Computed values

Formula  Symmetry  Functional  Result  experiment
Ag3NbS4  P-43m  HSE  calculated direct band gap 2.89 eV; calculated band gap with SOC 2.51 eV  -
K4VBr6  R-3c  HSE  calculated direct band gap 4.23 eV  -
Ca4SnSe5  C2/m  HSE  calculated direct band gap 2.80 eV; calculated band gap with SOC 2.48 eV; calculated lowest direct bandgap including spin-orbit interaction 2.79 eV  Sn0.2Ca0.8Se (alloy, Fm-3m): band gap 2.0 eV (film)
Rb3Pu3SnSe8  R-3m  HSE  calculated direct band gap 0.05 eV  -
Zr2Pt2GaBi  I-42d  HSE  calculated direct band gap 1.25 eV; calculated band gap with SOC 1.11 eV; calculated lowest direct bandgap including spin-orbit interaction 1.11 eV  -
BaHTe  R3m  HSE  calculated direct band gap 3.07 eV; calculated band gap with SOC 2.63 eV; calculated lowest direct bandgap including spin-orbit interaction 2.89 eV  -
Rb3ScU2Se6  C2/m  HSE  calculated direct band gap 0.90 eV  -
Tl2P2S6  Immm  r²SCAN  calculated direct band gap 2.02 eV; calculated band gap with SOC 2.02 eV  -